HSE06+D3 run on orthorhombic Sr2(CO3)(OH)2 (Cmcm) finished: calculated band gap E_g = 5.13 eV
r2SCAN meta-GGA run on rhombohedral Al7 Ta6 (R-3m) finished: bulk modulus B_0 = 171 GPa
vdW-DF-cx run on rhombohedral Cl1 O3 Se1 Y3 (R-3m) finished: heat of formation = -3.27 eV atom⁻¹
HSE06 hybrid DFT run on orthorhombic antiperovskite Sr3SiO finished: calculated band gap E_g = 0.69 eV [experimental value: band gap = 0.84 eV (powder, diffuse reflectance)]
r2SCAN meta-GGA run on hexagonal Th1 Zr2 (P6/mmm) finished: average volume per atom = 26.9 Å³/atom
HSE06 hybrid DFT run on triclinic O22 Sr7 W5 (P-1) finished: magnetic moment = 0.00 μB per atom
r2SCAN meta-GGA run on hexagonal Cu2 Ge1 O3 (P6_3/m) finished: shear modulus μ = 13 GPa, modulus of elasticity = 37 GPa
r²SCAN+rVV10 run on PbHgS2 (R-3m), (11-26) surface finished: γ_surf = 0.41 J m⁻²